Computed values

According to DFT-PBEsol, the silver hydride AgH in P63mc, #186 has a bulk modulus B0 of 95 GPa.
According to revPBE+SOC, BaAl4 in I4/mmm (-1.5% uniaxial strain along [001]) has an average DOS within approximately ±0.2 eV of the Fermi level of 0.298 states/eV per atom.
At the GW (G0W0 from PBE) level, Mg5ZnO6 in P-3m1 shows a calculated band gap of 6.0 eV.
According to PBE+D3(BJ), PbSiP2 in P3m1 (-0.5% biaxial strain in the (0001) plane) has a total energy per atom referenced to zero strain of 0.585 meV/atom and a mean in-plane stress (negative in compression) of -0.661 GPa.
According to PET-OMat-S (machine-learned potential), FeCoB2 in Amm2 has a bulk modulus B0 of 281 GPa.
At the DFT-PBE level, the cobalt nickel boride Co3Ni5B4 in Amm2, #38 (-1% equibiaxial strain in (001)) shows a net magnetic moment μ of 0.2 Bohr magnetons per atom.
At the DFT-PBEsol level, Mg2SnSiN4 in I-4, #82 (+1% equibiaxial strain in (001)) shows a volume per atom of 12 Å³/atom.
At the MACE-MPA-0 (machine-learned potential) level, NaBaCePO6 in F-43m shows a lowest optical-branch frequency at the BZ center (negative for an imaginary mode) of 79.37 cm-1.
According to DFT-PBEsol, RbYOTe in Pmm2, #25 has a volume per atom of 33 Å³/atom.
According to DFT-PBEsol, Ga2S2Te in I41md, #109 (-3.6% equibiaxial strain in (001)) (remark: doubtful) has a me* of 0.34 m₀.
According to DFT-PBEsol, hexagonal ReB2 in P63/mmc has an average DOS within approximately ±0.2 eV of the Fermi level of 0.211 states/eV per atom.
At the DFT-PBEsol level, TaAl intermetallic in P4/mmm, #123 shows a volume per atom of 16 Å³/atom.
According to DFT (LDA), W4SSe7 in P3m1 has a calculated band gap of 0.8 eV.
At the DFT-PBEsol level, B2 AuCd in Pm-3m (remark: without LO-TO splitting) shows a highest optical phonon frequency at Γ of 126 cm-1.
At the HSE06@PBE level, BaPbHfZrO6 in Pmmm, #47 shows a calculated smallest valence-to-conduction band gap at the same k-point of 4.958 eV.
At the DFT-PBE level, HfSiC2 in P3m1, #156 (-1.5% equibiaxial strain in (11-20)) shows a calculated band gap of 0.9 eV.
According to DFT-PBEsol, the barium zirconium titanium oxide Ba2ZrTiO6 in Amm2, #38 has an a-axis length of 8.087 Å, a cell parameter along the b axis of 5.850 Å, a lattice parameter c of 5.886 Å, a ρ of 6.079 g/cc and a mean nearest-neighbour (NN) spacing of 2.126 Å.
At the DFT-PBE level, CuAu-ordered Ga2PAs (ε_biax = +1% in the (001) plane, all other strains zero) shows a lowest optical-branch frequency at the BZ center (negative for an imaginary mode) of 90.37 cm-1.
According to PBE+D3(BJ), the cadmium lead sulfide CdPbS2 in R3m, #160 has a volume per atom of 30 Å³/atom.
At the DFT-PBEsol level, the barium zirconium tin oxide Ba2ZrSnO6 in P4/mmm, #123 (under uniaxial strain of +2% in the [110] direction) shows a total energy per atom referenced to zero strain of 4.210 meV/atom and a longitudinal stress in uniaxial tension (+) or compression (−) of 4.752 GPa.
According to DFT-PBEsol, the sodium lithium sulfide Na3LiS4 in P-3m1, #164 (ε_biax = +2.4% in the (0001) plane, all other strains zero) has a mean nearest-neighbour (NN) spacing of 2.515 Å, a shortest bond length from Na to its first coordination sphere of 2.803 Å and a d_max from Na to its first coordination shell of 2.967 Å.
At the DFT-PBE level, the aluminum scandium nitride AlSc4N5 in I4/m, #87 shows a calculated band gap of 0.3 eV.
According to DFT-PBE, the strontium bismuth tantalum oxide Sr2BiTaO6 in P4/mmm, #123 has an a-axis length of 4.277 Å, a lattice parameter c of 8.563 Å, a ρ of 7.011 g/cc and a mean nearest-neighbour (NN) spacing of 2.248 Å.
At the PET-OMat-S (machine-learned potential) level, B2 AuY in Pm-3m, #221 shows a volume per atom of 23 Å³/atom. Experiment gives it a volume of 22.54 Å³/atom (diffraction).
According to DFT-PBEsol, In3AlN3Sb in Pmm2, #25 (sheared by +2.4% between the [100] and [001] axes) has a mean nearest-neighbour (NN) spacing of 2.136 Å, a shortest bond length from Al to its first coordination sphere of 1.935 Å and a d_max from Al to its first coordination shell of 1.935 Å.
According to DFT (LDA), SnSi3CGe3 in Pmm2, #25 (ε_biax = -3.6% in the (001) plane, all other strains zero) has an average DOS within approximately ±0.2 eV of the Fermi level of 0.147 states/eV per atom.
At the PET-OMat-S (machine-learned potential) level, Ga2Sb2PAs3 in Cm, #8 shows a modulus of rigidity (Hill average) of 26.52 GPa, a Young's modulus E in the Hill approximation of 66.64 GPa, an isotropic Poisson ratio (VRH) of 0.257, a polycrystalline longitudinal elastic wave velocity vl of 3.932 km s⁻¹, a vt (polycrystal) of 2.250 km s⁻¹ and a Debye temperature (elastic) of 253.5 K.
At the rev-vdW-DF2 level, TiNbS4 in Cmmm shows a calculated band gap of 0.0 eV.
According to DFT-PBE, the sodium iodide NaI in Fm-3m, #225 (under uniaxial strain of -3% in the [111] direction) has a direction-averaged hole mass mh (harmonic mean) of 0.745 m₀.
At the DFT-PBE level, the gallium aluminum nitride GaAlN2 in P3m1, #156 shows a lowest optical-branch frequency at the BZ center (negative for an imaginary mode) of 180.0 cm-1.
At the Stillinger-Weber (force field) level, a 2D sheet of WMoSe3Te (uniaxially strained by +1.5% along a shortest lattice vector) shows a total energy per atom referenced to zero strain of 2.381 meV/atom and a 2D uniaxial stress σ (positive in tension) of 1.549 N/m.
According to WC, cubic perovskite KCoF3 has a calculated band gap of 0.0 eV.